DFT results

According to r2SCAN, tetragonal Al3Sc (space group I4/mmm, no. 139) has a ΔHf of -0.4 eV/atom. In experiments on Al3Sc (L12 ordered cubic, Pm-3m), the formation enthalpy is -174 kJ/mol (300 K).
At the r2SCAN level, langasite-type La3O14SbSi2Zn3 shows a ⟨V_Bader⟩(La) of 19.3 Å³, a ⟨V_Bader⟩(Zn) of 9.7 Å³, a ⟨V_Bader⟩(Sb) of 8.9 Å³, a ⟨V_Bader⟩(Si) of 2.9 Å³ and a ⟨V_Bader⟩(O) of 14.6 Å³.
According to r2SCAN, orthorhombic DyGeRh (space group Pnma, no. 62) has an electric field gradient Vzz at Rh of 5.15 ×10²¹ V/m², a quadrupole asymmetry parameter for rhodium of 0.44, an electric field gradient Vzz at Ge of 3.65 ×10²¹ V/m², a quadrupole asymmetry parameter for germanium of 0.41, a magnitude of e²qQ/h at the Ge site of 17.3 MHz and a Ge NQR frequency ν_NQR (highest line) of 2.85 MHz.
At the r2SCAN+rVV10 level, monoclinic Pt2RhTe6 (space group C2/m, no. 12) shows a C_abs/V of a small sphere in water (400–700 nm) of 14 μm²/μm³ and a C_abs/V of a small sphere in water (700–1350 nm) of 5.0 μm²/μm³.